DFT results

- AgY2 (space group P4/mmm, tetragonal), on the lattice of MgY2: r2SCAN ρλ figure of merit for c-axis transport 32.48 10⁻¹⁶ Ω m²
- K2Li2TiSe4 (space group C222, orthorhombic): r2SCAN+D3(BJ)+SOC E_form -1.5 eV/atom
- CuAlTe2 (space group I-42d), -3% biaxial strain in the (100) plane: r2SCAN (remark: without LO-TO splitting) maximum zone-center phonon frequency (no LO-TO splitting) 327 cm^-1
- Sc2Au3Cu (space group P4mm, tetragonal): PBEsol atomic volume 17 Å3/atom
- Ni4PdPt3 (space group I4/mmm, tetragonal): EAM (force field) lowest Γ-point phonon frequency excluding acoustic modes (imaginary reported as negative) 30.78 cm^-1
- Ni2B (space group I4/mcm, tetragonal), at 1.5 GPa: PBEsol lowest Γ-point phonon frequency excluding acoustic modes (imaginary reported as negative) 161.4 cm^-1
- ordered Sn0.25Si0.75 (space group P3m1, trigonal), -1% uniaxial strain along [0001]: r2SCANh calculated direct band gap 0.745 eV
- PtPdZn (space group I4mm, tetragonal): r2SCAN DOS within ~0.2 eV of EF 0.343 states/eV per atom, Fermi-surface average of vF 8.745 10⁵ m/s, unscreened plasma energy averaged over polarisation directions 7.039 eV, intraband plasma frequency ωp (E ∥ ab) 7.276 eV, c-axis unscreened plasma energy 6.541 eV, orientationally averaged ρλ figure of merit 9.057 10⁻¹⁶ Ω m²
- ZrHfAlC (space group P-3m1, trigonal): r2SCAN+D3(BJ)-ATM DOS within ~0.2 eV of EF 0.301 states/eV per atom
- TiNb3CN3 (space group Pm-3m, cubic): PBEsol atomic volume 10 Å3/atom
- AgNi7 (space group P4/mmm, tetragonal): SevenNet-l3i5 (machine-learned potential) E_form 0.1 eV/atom
- Ba2SrTiSn2O9 (space group P-3m1): r2SCAN+D3(BJ)-ATM atomic volume 13 Å3/atom
- Ti3Sn (space group Pm-3m), +1% uniaxial strain along [111]: rSCAN DOS within ~0.2 eV of EF 1.243 states/eV per atom
- InGa2AlP3Sb (space group Cm): HISS hole effective mass mh* harmonically averaged over directions 0.240 mₑ, highest zone-center phonon frequency of the computed cell 406.4 cm^-1, enthalpy of mixing ΔH_mix from the R3m end members In3AlP3Sb and Ga3AlP3Sb 14.80 meV per atom
- NbO (space group Pm-3m), -0.5% uniaxial strain along [111]: N12 atomic volume 12 Å3/atom; vs lab value: unstrained NbO (Pm-3m): volume 12.44 Å³/atom (diffraction)
- AgNCO (space group Cmcm): r2SCAN+D4 atomic volume 15 Å3/atom